Simulation summary

Task: estimate the r2SCAN result for hcp Ir.
Answer: elastic Debye temperature 362.8 K
Experiment gives Ir (Fm-3m) a Debye temperature of 420 K (calorimetric, fit of specific heat).

Task: estimate the PBE result for BaSrAs (Imm2).
Answer: volume 36.5 Å³/atom